Calculated properties

Formula, Symmetry, System, experiment, Functional, Remark, Volume [Å³ per atom]
Sr2AlSbO6, I4/m, -, -, vdW-DF-cx, -, 11.8
ScAlO3, Pmc21, -, ScAlO3 (Pnma): volume = 9.30 Å³/atom (diffraction), PET-OMat-S (machine-learned potential), -, 10.3
Ti5Ga, Cmmm, +1% [001] uniaxial strain, -, SevenNet-0 (machine-learned potential), doubtful: it relaxed to a cell whose proportions differ from the given one's by over 8%, 16.7
Ag2In2TeSe3, C2, -, -, SevenNet-0 (machine-learned potential), -, 30.6
FePtNi, I4mm, -, -, PET-OMat-S (machine-learned potential), -, 12.9
ScTlGeCl6, P312, -, -, PET-MAD-S 1.6 (machine-learned potential), -, 30.8
SrHfO3, Cmcm, -, -, optB88-vdW, -, 13.7
SrAlGaB2O7, R3, biaxially strained by -3% in the (0001) plane, -, MACE-MPA-0 (machine-learned potential), -, 14.2
Y2HfO3, I4/mmm, -, -, r²SCAN, -, 13.3
BaAlCu2, R3m, -, -, r²SCAN, -, 23.3
Si2Te, Cmcm, -, -, SCAN+rVV10, -, 25.7
MnCo2Al, Fm-3m, +0.8% biaxial strain in the (001) plane, -, r²SCAN+rVV10, -, 11.3
MgCd2Sn2Se5, R3m, -, -, r²SCAN+rVV10+SOC, -, 23.9
Hf2SnSe6, P-3m1, biaxially strained by +1% in the (0001) plane, -, LDA, -, 24.2
InAl3N4, Amm2, -2.4% uniaxial strain along [100], -, r²SCAN, -, 11.5
Mg2Cd3Se2Te3, Imm2, at 2 GPa, -, PBEsol, -, 29.9